Simulation summary

formula & symmetry & system & functional & remark & result & measured \\
\hline
Al1 As1 Ga1 P1 & No. 42 & - & PBEsol & - & E_form -0.42 eV per atom & - \\
Ge1 O8 Si1 Zr2 & No. 47 & - & PBEsol & - & E_form -2.69 eV per atom & - \\
Se1 Sn2 Te4 Zn3 & No. 8 & - & LDA & - & calculated minimum vertical band gap 0.502 eV & - \\
Ga1 O5 Sc1 Sn1 & No. 10 & - & PBE & - & crystal density 5.023 g/cc; mean NN distance 1.968 Å; unit-cell edge length a 10.96 Å; unit-cell edge length b 3.213 Å; lattice constant c 11.92 Å; cell angle beta (conventional cell) 98.96 degrees & - \\
Nb1 O5 Ta1 & No. 12 & [010] axis strained by +2%, remaining dimensions unchanged & PBE & - & mean NN distance 1.954 Å; shortest bond length from Nb to its first coordination sphere 1.913 Å; longest Nb–neighbour distance in the first coordination sphere 2.237 Å & - \\
Al8 Cu1 Pt1 Ru6 & No. 47 & - & SevenNet-l3i5 (machine-learned potential) & without LO-TO splitting & highest optical phonon frequency at Γ 384 1/cm & - \\
Ge3 Ni4 Si1 & No. 6 & uniaxial [010] strain of -1% & r²SCAN & - & density of states N(E) averaged over approximately E_F ± 0.2 eV 0.267 states/eV per atom; ΔE vs. the undeformed cell 0.580 meV/atom; longitudinal stress in uniaxial tension (+) or compression (−) -1.282 GPa & - \\
Al3 Ga1 N4 & No. 6 & - & revPBE & - & calculated minimum vertical band gap 3.470 eV & Al0.75Ga0.25N (alloy, wurtzite, P63mc): band gap = 5.25 eV (film, 300 K, deep-UV photoluminescence) \\
tetrataenite (NiFe) & - & - & AM05 & - & density of states N(E) averaged over approximately E_F ± 0.2 eV 0.633 states/eV per atom; mean Fermi speed 4.573 10⁵ m/s; spin polarization P close to the Fermi level -40.58 %; largest atomic spin magnetic moment 2.584 μ_B & Fe0.5Ni0.5 (alloy, Fm-3m): ordered moment = 2.6 μB (for Fe, neutron diffraction and magnetometry) \\
B7 Eu3 V1 & No. 63 & - & PBE+U & - & E_form -0.09 eV per atom & - \\
wurtzite AlAs & No. 186 & at the lattice parameters of GaAs & PET-OMat-S (machine-learned potential) & without LO-TO splitting & highest optical phonon frequency at Γ 348 1/cm & unstrained AlAs (zinc blende, F-43m): highest zone-centre phonon = 363 cm⁻¹ (Raman) \\
Au1 Mn2 Ni1 & No. 123 & - & LDA & - & net magnetic moment μ 1.96 Bohr magnetons per atom & - \\
rock-salt CsCl & Fm-3m & - & WC & - & V/N 39.5 Å³ per atom & volume = 43.24 Å³/atom (diffraction) \\
As1 Ga1 & No. 194 & - & PBEsol & - & crystal density 6.329 g/cc; mean NN distance 2.669 Å; unit-cell edge length a 3.702 Å; lattice constant c 6.395 Å; shortest distance between gallium and a neighbouring atom 2.669 Å & As1 Ga1 (zincblende, F-43m): density = 5.32 g/cm³ (300 K) \\
Al3 Fe3 O4 Se4 & No. 160 & at the lattice parameters of Fe3Al3S4O4 & PBEsol & - & net magnetic moment μ 0.58 Bohr magnetons per atom & - \\
H4 K2 Pt1 & No. 139 & uniaxial [100] strain of -2.4% & PBEsol & - & calculated minimum vertical band gap 2.619 eV & - \\
zinc-blende InP & F-43m & - & PET-MAD-S 1.6 (machine-learned potential) & - & K_0 64 GPa & bulk modulus = 72.9 GPa \\
antifluorite Be2C & - & uniaxial [110] strain of +1.5% & PBEsol & - & static ε_r 14.8 & - \\
B2 Mn1 V1 & No. 38 & - & r²SCAN & - & density of states N(E) averaged over approximately E_F ± 0.2 eV 0.388 states/eV per atom; mean Fermi speed 3.190 10⁵ m/s; spin polarization P close to the Fermi level 31.32 %; largest atomic spin magnetic moment 2.184 μ_B & - \\
Al2 Co1 Ir1 & No. 123 & uniaxial [100] strain of +0.8% & PBE & - & density of states N(E) averaged over approximately E_F ± 0.2 eV 0.270 states/eV per atom; mean Fermi speed 4.584 10⁵ m/s; spin polarization P close to the Fermi level 25.18 %; largest atomic spin magnetic moment 0.321 μ_B & - \\
In5Cl9 & R-3c & +2.4% biaxial strain in the (0001) plane, other dimensions held & HSE06 & - & calculated energy band gap 3.75 eV & - \\
rutile-type CaBr2 & - & under 2 GPa pressure & GLLB-SC & - & calculated energy band gap 8.02 eV & - \\
Ge1 Si1 Ta1 Ti1 & No. 47 & (010)-plane biaxial strain: -3% & MACE-MPA-0 (machine-learned potential) & - & V/N 15.4 Å³ per atom & - \\
Cd1 Cr2 Se4 & No. 227 & at the lattice parameters of ZnCr2Se4 & PBE & - & mean NN distance 2.510 Å; average distance from the Cd site to its 4 nearest neighbors 2.565 Å & - \\
Ba1 O18 W6 & No. 183 & (0001)-plane biaxial strain: -1.5% & r²SCAN & - & density of states N(E) averaged over approximately E_F ± 0.4 eV 0.144 states/eV per atom & - \\
C3 Ge3 Pb1 Si5 & No. 156 & uniaxial [1-100] strain of +2.25% & GFN1-xTB (tight binding) & - & density of states N(E) averaged over approximately E_F ± 0.4 eV 0.103 states/eV per atom; ΔE vs. the undeformed cell 3.120 meV/atom; longitudinal stress in uniaxial tension (+) or compression (−) 2.434 GPa & - \\
Al1 O3 Sc1 & No. 12 & - & SevenNet-0 (machine-learned potential) & - & softest optical mode frequency at q = 0 (negative if unstable) 119.7 1/cm & - \\
La2 Mg1 O6 Ti1 & No. 123 & - & PBE & - & calculated minimum vertical band gap 1.914 eV & - \\
Ge3Si3P4As2 & - & sheet, +1% biaxial strain in its plane & PBEsol & doubtful & electron affinity 4.04 eV & - \\
Li1 O3 Sn1 & No. 99 & - & PBE & - & density of states N(E) averaged over approximately E_F ± 0.2 eV 0.697 states/eV per atom & - \\
Mn2SeTe & - & sheet & PBEsol & not the ground state & density of states N(E) averaged over approximately E_F ± 0.2 eV 0.931 states/eV per atom; spin polarization P close to the Fermi level 34.42 %; largest atomic spin magnetic moment 2.376 μ_B & - \\
Co9 Nb1 Ta1 Ti1 & No. 99 & (001)-plane biaxial strain: +0.8% & PET-OMAD-S (machine-learned potential) & - & ΔE vs. the undeformed cell 1.421 meV/atom; ⟨σ_∥⟩ (tension positive) 2.507 GPa & - \\